Calculated properties

At the PBE level, WMoO6 (P21) (-0.75% uniaxial strain along [010]) shows a directionally averaged hole effective mass (harmonic mean) of 1.694 m₀. According to MACE-MPA-0 (machine-learned potential), Sb2Sc5N7 (I-4m2, no. 119) (remark: doubtful: it relaxed to a cell whose proportions differ from the given one's by over 8%) has a volume per atom of 16 Å3/atom. At the PBE level, Ba2BiSbO6 (Fm-3m, no. 225) (+1.2% isotropic strain within the (001) plane) shows a volume per atom of 17 Å3/atom. In experiments on unstrained Ba2BiSbO6 (Fm-3m), the volume is 15.79 Å³/atom (diffraction). According to PBE0, Ti2Pt2GeSi (R3m, no. 160) has a calculated VBM–CBM gap of 2.4 eV. According to LDA, TiReSSe3 (P3m1) (on the lattice of NbReSSe3) has an average DOS within approximately ±0.2 eV of the Fermi level of 0.685 states/eV per atom and a maximum spin magnetic moment on a single atom of 0.000 Bohr magnetons. According to r²SCAN, half-Heusler TaFeSb has an E_form of -0.2 eV atom⁻¹. At the PBE level, ZrHf2TiS8 (C222, no. 21) (uniaxial [001] strain of +3%, laterally clamped) shows a total energy per atom referenced to zero strain of 8.520 meV/atom and a uniaxial stress (+ tensile, − compressive) of 3.811 GPa. According to PBEsol, HfSnO4 (Cmmm, no. 65) (+1% isotropic strain within the (001) plane) has a cell length a of 6.853 Å, a b of 6.903 Å, a c-axis lattice parameter of 3.179 Å, a theoretical density of 7.976 g/cm3, an average distance from each atom to its closest neighbor of 2.079 Å and a shortest Hf–neighbor distance in the first coordination shell of 2.079 Å. According to PET-OMAD-S (machine-learned potential), SnGeSi8 (R3m) has an E_form of 0.1 eV atom⁻¹. According to PBEsol, YSc4N5 (I4/m) (-1% biaxial strain in the (110) plane) has a cell length a of 7.173 Å, a c-axis lattice parameter of 4.521 Å, a theoretical density of 4.837 g/cm3, an average distance from each atom to its closest neighbor of 2.203 Å, a shortest Sc–neighbor distance in the first coordination shell of 2.180 Å and a largest Sc–ligand distance in the first coordination shell of 2.295 Å. According to LDA, CaAg3 (I4/mmm) has a volume per atom of 19 Å3/atom. According to PBE, a 2D form of HfPtSe3Te (remark: doubtful) has a work function of 4.5 eV. At the PBE level, NbP (niobium monophosphide) (I41md, no. 109) (+3% isotropic strain within the (110) plane) shows a lowest Γ-point phonon frequency excluding acoustic modes (imaginary reported as negative) of 167.1 cm-1. According to PBE, tetragonal zirconium oxide sulfide (+0.75% isotropic strain within the (001) plane) (remark: doubtful) has a low-frequency dielectric constant of 24. At the HSE06@PBE level, GeSi9 (Cm) (at 3 GPa) shows a calculated smallest valence-to-conduction band gap at the same k-point of 1.482 eV. According to PBEsol, β-strontium carbodiimide (R-3m, no. 166) has a calculated VBM–CBM gap of 3.2 eV. According to r2SCAN+D3(BJ)-ATM, NbSiO4 (Cmmm, no. 65) has a K0 of 294 GPa. At the LDA level, Ir2Cu (P4/mmm) (remark: doubtful: it includes the strain energy of another functional's geometry) shows an E_form of 0.9 eV atom⁻¹. At the TPSS level, SrCaNi5Zn5 (Cmm2, no. 35) (under uniaxial strain of -3% in the [100] direction) shows an average DOS within approximately ±0.4 eV of the Fermi level of 0.525 states/eV per atom, a total energy per atom referenced to zero strain of 7.706 meV/atom and a uniaxial stress (+ tensile, − compressive) of -3.501 GPa. According to RPBE, ScNbH2 (Pmmm, no. 47) (uniaxial [100] strain of +2.4%, laterally clamped) has an average DOS within approximately ±0.2 eV of the Fermi level of 0.476 states/eV per atom. At the CHGNet 0.3.0 (machine-learned potential) level, A15 vanadium-gallium (under +1.12% shear between [110] and [001]) shows a total energy per atom referenced to zero strain of 0.142 meV/atom and a shearing stress (τ) of 0.325 GPa. According to LDA, BiCuCoSn (P3m1, no. 156) has an average DOS within approximately ±0.2 eV of the Fermi level of 0.582 states/eV per atom and a mean carrier speed at the Fermi energy of 5.181 10⁵ m/s. According to r²SCAN, H2MnFeO4 (Pmc21, no. 26) (P = 2 GPa) has a largest O–ligand distance in the first coordination shell of 1.988 Å and a change in cell volume of -1.512 %. According to rigid-ion Morse (force field), Ba3Ti2SnO9 (Amm2, no. 38) (uniaxial [001] strain of +2.4%, laterally clamped) (remark: doubtful) has a total energy per atom referenced to zero strain of 6.696 meV/atom and a uniaxial stress (+ tensile, − compressive) of 6.612 GPa. At the PET-OMAD-S (machine-learned potential) level, HgMgSnSe2S2 (C2) shows a lowest Γ-point phonon frequency excluding acoustic modes (imaginary reported as negative) of 41.18 cm-1. According to PBE0@PBE, In3GaSe4 (P3m1, no. 156) (under uniaxial strain of +1% in the [1-100] direction) has a calculated VBM–CBM gap of 1.5 eV. At the PBEsol+D3(BJ) level, Ca (Fm-3m) (at 8 GPa) shows an elastic modulus C44 of 28.05 GPa. According to PBEsol, HfZr3Ti2N6 (Cm, no. 8) ((001) plane strained biaxially by +1%, remaining dimensions unchanged) has an average DOS within approximately ±0.4 eV of the Fermi level of 0.384 states/eV per atom, a total energy per atom referenced to zero strain of 4.390 meV/atom and an average in-plane normal stress (+ tensile, − compressive) of 6.190 GPa. According to PBE+D3(BJ), InN (P-6m2) has a volume per atom of 13 Å3/atom. When InN (P63mc) is measured, the volume is 15.39 Å³/atom (diffraction). According to PET-OMAD-S (machine-learned potential), SnCd3Se2Te2 (C2/m, no. 12) (-1% isotropic strain within the (001) plane) has a volume per atom of 25 Å3/atom. According to PBE, YSc2AlN4 (C2/m, no. 12) has a cell length a of 10.62 Å, a b of 3.199 Å, a c-axis lattice parameter of 5.591 Å, a theoretical density of 4.640 g/cm3, an average distance from each atom to its closest neighbor of 2.207 Å and a β angle of the conventional unit cell of 99.45 deg. At the LDA level, Al2AsSb (P-4m2, no. 115) (under uniaxial strain of -1% in the [100] direction) shows an electron effective mass of 0.16 m₀.